DFT results

With B3LYP, we obtain for monoclinic Sr2CaWO6 a heat of formation of -3.05 eV atom⁻¹.
Calculations on D0a NbNi3 with BLYP yield a heat of formation of -0.31 eV atom⁻¹. When NbNi3 (Pmmn) is measured, the formation enthalpy is -130 kJ/mol, or -0.33 eV per atom (give or take 0.049, by calorimetry).